| crystal | space group | system | theory | remark | result | experimental value |
|---|---|---|---|---|---|---|
| orthorhombic GaTaO<sub>4</sub>(010) surface | Pna2<sub>1</sub> | 4.6 Å thick film | GGA-PBEsol | - | computed electronic band gap 3.5 eV | bulk GaTaO4 (P2/c): band gap 4.61 eV (powder, diffuse reflectance) |
| triclinic InSb<sub>3</sub>S<sub>2</sub>Te<sub>4</sub> | P1 | two-dimensional structure, layer number N = 1 | HISS | - | computed direct gap E<sub>g</sub>,dir 1.499 eV; harmonic average of the effective mass of holes over crystal directions 0.405 m_e | - |
| monoclinic TlFeS<sub>2</sub>(100) surface | C2/m | 15.1 Å thick film | r²SCAN | not the ground state; doubtful | density of electronic states g(E) within roughly 0.2 eV on either side of the Fermi level 0.723 states/eV per atom | - |
| orthorhombic SrO<sub>2</sub>(100) surface | Immm | 6.3 Å thick film | GGA-PBEsol | - | ionization potential (IP) 3.0 eV | - |
| TiSbTe | Immm | (100) surface, 11.1 Å film | r²SCAN | - | nearest-neighbor distance averaged over all atoms 2.778 Å; slab thickness d between the centres of the outermost atoms 9.999 Å; min. internuclear distance 2.603 Å | - |
| monoclinic Co<sub>2</sub>Hf<sub>3</sub>Si<sub>4</sub>(110) surface | C2/m | 3.6 Å thick film | r²SCAN | - | density of electronic states g(E) within roughly 0.2 eV on either side of the Fermi level 0.750 states/eV per atom | - |
| triclinic ordered In<sub>0.375</sub>Ga<sub>0.625</sub>P<sub>0.25</sub>As<sub>0.75</sub> | P1 | Zn on the In site (Zn<sub>In</sub>) (site 3 of 3), 1 of 6 replaced | HSE | doubtful: it includes the strain energy of another functional's geometry | substitutional energy 0.7 eV | - |
| Ti2CoIn | C2/m | (110) surface, 9.0 Å film | HSE | - | density of electronic states g(E) within roughly 0.2 eV on either side of the Fermi level 0.408 states/eV per atom | - |
| triclinic BaZnP<sub>2</sub>O<sub>7</sub> | P-1 | Sr on the Ba site (Sr<sub>Ba</sub>), 1 of 4 replaced | BLYP+D3 | doubtful: it includes the strain energy of another functional's geometry | substitutional energy 0.1 eV | - |
| alpha-PbO<sub>2</sub>(010) surface | Pbcn | 11.9 Å thick film | r2SCAN+rVV10 | - | ionization potential (IP) 7.7 eV | - |
| α-Ti<sub>3</sub>AlC<sub>2</sub> | - | Sb on the Ti site (Sb<sub>Ti</sub>) (3-fold site), 1 of 24 replaced | r²SCAN | - | a 3.075 Å; c 18.68 Å; average distance from the dopant site to its 3 nearest neighbors 2.299 Å; change in cell volume per atom 0.653 % | - |
| Co3In2O8 | C2/m | neutral In interstitial, 26-atom cell, from the pure elements | GGA-PBEsol | doubtful: a label or description may not fit the structure that was computed | formation energy E<sub>f</sub> 1.7 eV | - |
| tetragonal GdPt<sub>2</sub>Si<sub>2</sub>(100) surface | P4/nmm | 4.2 Å thick film | GGA-PBEsol | - | net magnetic moment μ 1.4 μ_B/atom | - |
| Ba2MgN6Ge6O6 | R-3 | - | GGA-PBEsol | - | computed electronic band gap 2.4 eV | - |
| monoclinic ordered In<sub>0.6</sub>Ga<sub>0.4</sub>Sb | Cm | neutral interstitial O atom (O<sub>i</sub>), supercell of 30 atoms | GGA-PBEsol | - | computed highest occupied to lowest unoccupied eigenvalue gap 0.021 eV | - |
| cubic MnRhTe | F-43m | - | r2SCAN+SOC | - | net magnetic moment μ 1.4 μ_B/atom | - |